Calculated properties

GdAlO3 [P3m1] by PBE+D3(BJ) → V/N 12.3 Å³/atom; vs lab value: GdAlO3 (Pnma): volume 10.38 Å³/atom (295 K, diffraction)
trigonal WMoS2Se2 [#164], +1% strain along [1-100], no Poisson relaxation by GFN1-xTB (tight binding) (remark: doubtful: it relaxed to a cell whose proportions differ from the given one's by over 8%) → conduction-band effective mass 0.62 m₀
rhombohedral VTaSiN [#160], under an applied pressure of 1.5 GPa by PBE → density of states N(E) averaged over approximately EF ± 0.2 eV 0.885 states/eV per atom, average Fermi velocity 3.061 10⁵ m/s
triclinic HfNF [#2], -1% equibiaxial strain in (001) by HSE06@PBE → computed band gap 4.25 eV
monoclinic SnCS4 [#12] by r2SCAN (remark: doubtful: it includes the strain energy of another functional's geometry) → ΔHf 0.11 eV atom⁻¹
tetragonal SrFeNO2 [#123] by PET-OMat-S (machine-learned potential) → Voigt–Reuss–Hill shear modulus 56.72 GPa, polycrystalline Young's modulus (Hill) 143.9 GPa, elastic tensor component C11 184.1 GPa, elastic tensor component C12 74.59 GPa, elastic tensor component C13 53.22 GPa, elastic tensor component C33 201.3 GPa
CuHFCl [R3m] by r²SCAN+D4 (remark: doubtful) → harmonic mean of the directional hole effective masses 0.957 m₀
rhombohedral Ga3AlS6 [#146] by PBEsol → crystal density 4.013 g/cm^3, average nearest-neighbor distance 2.378 Å, lattice parameter along the a axis 6.100 Å, length of lattice vector c 16.50 Å, average of the 4 shortest interatomic distances from the S site 2.444 Å
NbMoCu3Al3 [Pm], +1.5% shear strain between [100] and [010] by PBE → average nearest-neighbor distance 2.640 Å, minimum first-shell distance around Cu 2.571 Å, longest center-to-vertex distance in the Cu coordination polyhedron 2.937 Å
hexagonal NiSe by SCAN → V/N 15.0 Å³/atom; vs lab value: volume 15.51 Å³/atom (diffraction)
MgLaLuO4 [I4mm] by r2SCAN → lattice parameter along the a axis 3.815 Å, length of lattice vector c 12.07 Å, crystal density 7.602 g/cm^3, average nearest-neighbor distance 2.054 Å, minimum first-shell distance around O 1.908 Å, longest center-to-vertex distance in the O coordination polyhedron 2.330 Å
TaSe2, sheet by r2SCAN → density of states N(E) averaged over approximately EF ± 0.2 eV 0.570 states/eV per atom, in-plane ⟨Y2D⟩ 82.09 N/m
tetragonal HfZr3O8 [#115], -3% equibiaxial strain in (001) by PBEsol → perpendicular strain ε⊥ along the (001) normal 1.543 %
tetragonal Hf5TiN6 [#123], uniaxial strain ε = +1% along [100] by AM05 → density of states N(E) averaged over approximately EF ± 0.4 eV 0.329 states/eV per atom, energy difference ΔE with respect to the unstrained lattice 1.294 meV atom⁻¹, uniaxial stress (+ tensile, − compressive) 3.682 GPa
Ni4GeSi3 [P21] by PBEsol → ΔHf -0.53 eV atom⁻¹
orthorhombic PbSrRu2O6 [#44] by SevenNet-l3i5 (machine-learned potential) → V/N 12.7 Å³/atom